[BLYP] pyrochlore Ti2Y2O7: isotropic shear modulus = 95.5 GPa, isotropic Young's modulus = 243 GPa, isotropic Poisson's ratio = 0.271, elastic constant C11 = 322 GPa, elastic constant C12 = 104 GPa, elastic constant C13 = 104 GPa [lab value: C11 = 329.5 GPa (single crystal, resonant ultrasound spectroscopy)]
[PBE+D3] Bi2Ge3O9 (P63/m): isotropic shear modulus = 31.3 GPa, isotropic Young's modulus = 77.3 GPa, isotropic Poisson's ratio = 0.233, elastic constant C11 = 101 GPa, elastic constant C12 = 19.4 GPa, elastic constant C13 = 30.0 GPa
[PBEsol] Mn3O4 (I41/amd): isotropic shear modulus = 41.3 GPa, isotropic Young's modulus = 112 GPa, isotropic Poisson's ratio = 0.360, elastic constant C11 = 242 GPa, elastic constant C12 = 101 GPa, elastic constant C13 = 101 GPa
[rVV10] TiP-type MoC: isotropic shear modulus = 125 GPa, isotropic Young's modulus = 331 GPa, isotropic Poisson's ratio = 0.325, elastic constant C11 = 484 GPa, elastic constant C12 = 148 GPa, elastic constant C13 = 292 GPa [lab value: MoC (hexagonal): Poisson's ratio = 0.204]
[AM05] α-Ti (P63/mmc): isotropic shear modulus = 47.3 GPa, isotropic Young's modulus = 125 GPa, isotropic Poisson's ratio = 0.324, elastic constant C11 = 184 GPa, elastic constant C12 = 87.8 GPa, elastic constant C13 = 81.4 GPa [lab value: shear modulus = 43.99 GPa (polycrystal, 293 K, resonant ultrasound spectroscopy), Young's modulus = 120 GPa (hcp), Poisson's ratio = 0.32 (298 K), C11 = 162 GPa (hexagonal, single crystal, 298 K), C12 = 92 GPa (α, hexagonal close-packed, single crystal, 298 K, adiabatic), C13 = 69 GPa (hcp alpha, single crystal, ultrasonic)]
[optB88-vdW] In5RhCe (No. 123): isotropic shear modulus = 38.7 GPa, isotropic Young's modulus = 97.9 GPa, isotropic Poisson's ratio = 0.263, elastic constant C11 = 125 GPa, elastic constant C12 = 34.5 GPa, elastic constant C13 = 46.4 GPa [lab value: C11 = 146.7 GPa (tetragonal HoCoGa5 type, single crystal, 300 K, resonant ultrasound spectroscopy), C12 = 45.8 GPa (tetragonal HoCoGa5 type, single crystal, 300 K, resonant ultrasound spectroscopy), C13 = 54 GPa (tetragonal HoCoGa5 type, single crystal, 300 K, resonant ultrasound spectroscopy)]
[PBE+U] dwornikite (NiSO4·H2O): isotropic shear modulus = 32.4 GPa, isotropic Young's modulus = 82.0 GPa, isotropic Poisson's ratio = 0.267, elastic constant C11 = 144 GPa, elastic constant C12 = 61.6 GPa, elastic constant C13 = 32.2 GPa
[PBE0] wolframite-type WMnO4: isotropic shear modulus = 49.6 GPa, isotropic Young's modulus = 133 GPa, isotropic Poisson's ratio = 0.336, elastic constant C11 = 207 GPa, elastic constant C12 = 89.7 GPa, elastic constant C13 = 108 GPa
[RPBE] GdB6 (No. 221): isotropic shear modulus = 93.0 GPa, isotropic Young's modulus = 234 GPa, isotropic Poisson's ratio = 0.258, elastic constant C11 = 444 GPa, elastic constant C12 = 19.4 GPa, elastic constant C13 = 19.4 GPa [lab value: Young's modulus = 209 GPa (polycrystal, 96.7% dense), C11 = 467 GPa (single crystal, 200 K, ultrasonic), C12 = 51 GPa (single crystal, 200 K, ultrasonic)]
[revTPSS] hcp Mg (P63/mmc): isotropic shear modulus = 20.2 GPa, isotropic Young's modulus = 51.4 GPa, isotropic Poisson's ratio = 0.276, elastic constant C11 = 67.2 GPa, elastic constant C12 = 29.5 GPa, elastic constant C13 = 21.0 GPa [lab value: shear modulus = 17.3 GPa (A3, 298 K), Young's modulus = 44.7 GPa (hexagonal, 298 K), Poisson's ratio = 0.29 (hcp, polycrystal), C11 = 59.7 GPa (hexagonal, single crystal, 293 K, ultrasonic), C12 = 26.2 GPa (experimental value quoted from the AIP Handbook), C13 = 21 GPa (hexagonal, single crystal, 298 K, adiabatic)]
[BEEF-vdW] α-Fe2O3 (No. 167): isotropic shear modulus = 67.5 GPa, isotropic Young's modulus = 179 GPa, isotropic Poisson's ratio = 0.323, elastic constant C11 = 283 GPa, elastic constant C12 = 135 GPa, elastic constant C13 = 107 GPa [lab value: shear modulus = 95.2 GPa (hematite, isotropic polycrystalline average), Young's modulus = 228 GPa (298 K), Poisson's ratio = 0.308 (hematite, polycrystal, 298 K, ultrasonic interferometry), C11 = 355.9 GPa (single crystal, 298 K, ultrasonic)]
[PBE+U] normal spinel Fe2ZnO4: isotropic shear modulus = 66.4 GPa, isotropic Young's modulus = 175 GPa, isotropic Poisson's ratio = 0.317, elastic constant C11 = 222 GPa, elastic constant C12 = 127 GPa, elastic constant C13 = 127 GPa [lab value: shear modulus = 62.5 GPa (single crystal, Hill average of ultrasonic elastic constants of Watanabe et al.), C11 = 250.5 GPa (ultrasonic phase comparison), C12 = 148.4 GPa (ultrasonic phase comparison)]
[AM05] Al2Ca3Si3O12 (No. 230): isotropic shear modulus = 100 GPa, isotropic Young's modulus = 248 GPa, isotropic Poisson's ratio = 0.238, elastic constant C11 = 300 GPa, elastic constant C12 = 87.2 GPa, elastic constant C13 = 87.2 GPa [lab value: shear modulus = 107 GPa (grossular garnet), Poisson's ratio = 0.24 (grossular, isotropic mean value for mineral), C11 = 322 GPa (295 K, Brillouin scattering), C12 = 92.2 GPa (grossular garnet, single crystal, 300 K)]
[MS2] Al2Be3Si6O18 beryl: isotropic shear modulus = 77.5 GPa, isotropic Young's modulus = 204 GPa, isotropic Poisson's ratio = 0.316, elastic constant C11 = 309 GPa, elastic constant C12 = 132 GPa, elastic constant C13 = 124 GPa [lab value: shear modulus = 78.8 GPa (beryl, single crystal, 298 K), Poisson's ratio = 0.306 (beryl, single crystal, 298 K, sample of density 2.724 g/cm3, Hill average from single-crystal elastic constants, ultrasonic pulse), C11 = 310 GPa (beryl), C12 = 128.9 GPa (hexagonal, single crystal, 298 K), C13 = 118.5 GPa (hexagonal, single crystal, 298 K)]
[HSE06] K2SO4 (Pnma): isotropic shear modulus = 14.0 GPa, isotropic Young's modulus = 36.1 GPa, isotropic Poisson's ratio = 0.291, elastic constant C11 = 51.9 GPa, elastic constant C12 = 19.2 GPa, elastic constant C13 = 17.9 GPa [lab value: shear modulus = 17.4 GPa, Young's modulus = 44.1 GPa, Poisson's ratio = 0.27]
[r2SCAN+D4] Be4B (No. 129): isotropic shear modulus = 163 GPa, isotropic Young's modulus = 354 GPa, isotropic Poisson's ratio = 0.0856, elastic constant C11 = 391 GPa, elastic constant C12 = -17.7 GPa, elastic constant C13 = 50.5 GPa [lab value: shear modulus = 135 GPa (ceramic, contains BeO and BeB2 impurities, some porosity), Poisson's ratio = 0.094 (ceramic, 1.5% voids)]